First-principles data

DFT (r2SCAN) predicts that hexagonal ordered Mg0.25Zn0.75 in P6_3/mmc, hexagonal has a mean atomic volume of 16 Å³ per atom.

hybrid DFT (HSE06) predicts that the (10-10) face of hexagonal cadmium(II) telluride (thickness t = 8.1 Å) has an electron affinity χ of 3.7 eV. In experiments on CdTe (zinc blende, F-43m), the electron affinity is 4.28 eV (300 K).

DFT (PBE) gives a neutral Na vacancy (site 4 of 4) in monoclinic Na6Cl5Br in P2/m, monoclinic (24 atoms per supercell) a mean outward relaxation of the nearest neighbours around the defect of 0.036 Å and a largest displacement of a host atom of 0.149 Å.

PBE+D3 predicts that a neutral C vacancy in cubic Si4C3Ge in P-43m, cubic (64 atoms per supercell) (remark: doubtful) has a N(E) within ~0.4 eV of E_F of 0.084 states/eV per atom.

DFT (PBEsol) gives Ga2PSb in I-42d a mean atomic volume of 24 Å³ per atom.

SevenNet-l3i5 (machine-learned potential) predicts that a neutral Au vacancy in cubic AuMn in Pm-3m, cubic (32-atom host supercell, Au-rich regime) has a defect formation enthalpy ΔH_f of 0.9 eV.

MS2 predicts that orthorhombic LiBiI4 in Imma, orthorhombic (remark: doubtful: it includes the strain energy of another functional's geometry) has a formation energy of -0.8 eV/atom.

r2SCAN+rVV10 predicts that a freestanding sheet of monoclinic Sn2GeSe6 in C2/m, monoclinic (1 ML) has an E_vac − E_VBM of 6.1 eV.

PBE0@PBE predicts that the (1 0 0) face of orthorhombic Ge5Si in Imm2, orthorhombic (H-capped slab of thickness 8.1 Å) has a theoretical energy gap of 2.4 eV.

DFT (PBE) gives triclinic Pd3PtSe4S4 in P-1, triclinic (remark: doubtful: it relaxed to a cell whose proportions differ from the given one's by over 8%) a harmonic mean of the directional hole effective masses of 1.246 m_0 and an alloy formation enthalpy from the P21/c parent compounds PdSeS and PtSeS of 0.463 meV/atom.

DFT (PBEsol) gives the (1 1 0) face of zinc-blende aluminium antimonide (thickness t = 8.7 Å) an electron affinity χ of 4.2 eV. Measurements on the (110) surface of AlSb (F-43m) find an electron affinity of 3.6 eV ((110) face, photoelectric threshold minus the band gap).

DFT (PBE) predicts that orthorhombic YScInN3 in Imm2, orthorhombic has a formation energy of -1.1 eV/atom.